DFT results

Compound, Space group, experiment, Functional, Result
CuCsF4, #15, -, the Bethe-Salpeter equation (on r2SCAN's bands), BSE-calculated electron–hole binding energy of the lowest-lying spin-singlet exciton 1.060 eV; energy offset ΔE of the lowest optically bright exciton from the lowest singlet state 376 meV; offset above S_1 of the lowest singlet exciton that is not optically dark 376 meV; total oscillator strength f_tot of the first bright exciton 1.98 per nm³; lowest bright exciton oscillator strength for optimally polarised light 5.9 per nm³; singlet–triplet energy gap ΔE_ST 724.7 meV
SnHPO3, #146, "SnHPO3 (Cc): volume 14.62 Å³/atom (295 K, diffraction)", r2SCAN+rVV10, V/N 15.8 A^3/atom
zircon-type YAsO4, -, volume 12.40 Å³/atom (diffraction), r2SCAN, V/N 13.1 A^3/atom
ZrNCl, #166, band gap 3.0 eV, GW (G₀W₀@r2SCAN), calculated band gap 2.95 eV
Mo4BiNa5O16, #88, -, r2SCAN, magnetic moment per atom 0.00 μB/atom
RbSnI3, R3c, -, r2SCAN+rVV10, magnetic moment per atom 0.00 μB/atom
Zn3F7, #47, -, PBEsol, V/N 13.4 A^3/atom
CsGaO2, Ima2, -, r2SCAN, V/N 17.9 A^3/atom
MgAl2Ge3, P2/m, -, r2SCAN, formation energy per atom 0.19 eV/atom
Zr2MgCaN4, #166, -, PBEsol, formation energy per atom -1.57 eV/atom
BaAlSi, P-6m2, -, "r2SCAN, for the best-conducting or the mean polarisation", photon energy at which the interband ε_2 reaches 1 for the best-conducting or the mean polarization 0.68 eV; lowest plasmon energy for the most conductive or the average polarisation 11.22 eV
AlGaSr, #187, -, r2SCAN, magnetic moment per atom 0.00 μB/atom
AuPdCs2Cl5, #123, -, LDA, V/N 26.8 A^3/atom
Yb4As2O, #139, -, r2SCAN, theoretical density 9.28 g/cm3; E_compound − E_competing phases 22 meV atom⁻¹; cohesive energy of the solid 4.28 eV/atom; DOS at E_F 0.14 per eV per atom
KGeAs, #186, -, r2SCAN+rVV10, V/N 26.8 A^3/atom
CsPbF3, R3c, -, the Wannier-Mott model (on r2SCAN's masses and permittivity), exciton binding energy E_b (Wannier–Mott model) 0.573 eV; Wannier-Mott exciton radius 4.4 Å
La2O8I2, #29, -, HSE06, calculated minimum vertical gap between the valence and conduction bands 2.88 eV
Li5ReO6, P3112, -, r2SCAN, average effective mass of the heavier carrier 4.99 m0; heavier-to-lighter carrier mean effective mass ratio 1.85
Ca2HgGa, Fm-3m, -, isotropic Eliashberg theory in PBEsol, isotropic Eliashberg T_c 0.4 K
CsSbO2, #15, -, r2SCAN, average electron effective mass 0.97 m0
SnMgNa5Sb, #59, -, "r2SCAN+rVV10 with independent particles and r2SCAN+rVV10's gap, at long wavelengths", zero-frequency birefringence at the independent-particle level 0.544; n(0) (IPA) 3.43
Cu2LaTl3Se4, #12, -, r2SCAN+rVV10, V/N 27.0 A^3/atom
NaLiHg2, Cmcm, -, PBEsol, phonon-limited TCR at 300 K 0.34 % per K
MoTaSe, #129, -, r2SCAN+D4, calculated band gap 0.00 eV
Ag2Sc, #139, -, "phonons alone in r2SCAN, at 300 K", electron MFP at 300 K from r²SCAN 19.0 nm
Hg2CuMg3Sr3, #189, -, r2SCAN, V/N 28.2 A^3/atom
NbCaOCl5, #1, -, r2SCAN+rVV10, magnetic moment per atom 0.00 μB/atom
InMo6S8, R-3, -, r2SCAN+rVV10, theoretical density 5.75 g/cm3; E_compound − E_competing phases 15 meV atom⁻¹; cohesive energy of the solid 5.00 eV/atom; DOS at E_F 0.45 per eV per atom
TiAu2, I4/mmm, -, r2SCAN, formation energy per atom -0.48 eV/atom
ScO2H, #160, "ScO2H (orthorhombic, Cmcm): density 3020 kg/m³", r2SCAN, theoretical density 3.07 g/cm3; E_compound − E_competing phases 39 meV atom⁻¹; cohesive energy of the solid 5.79 eV/atom
Pb2InLi2, #139, -, r2SCAN, magnetic moment per atom 0.00 μB/atom
Mo2Ir2C, R-3m, -, r2SCAN, V/N 13.0 A^3/atom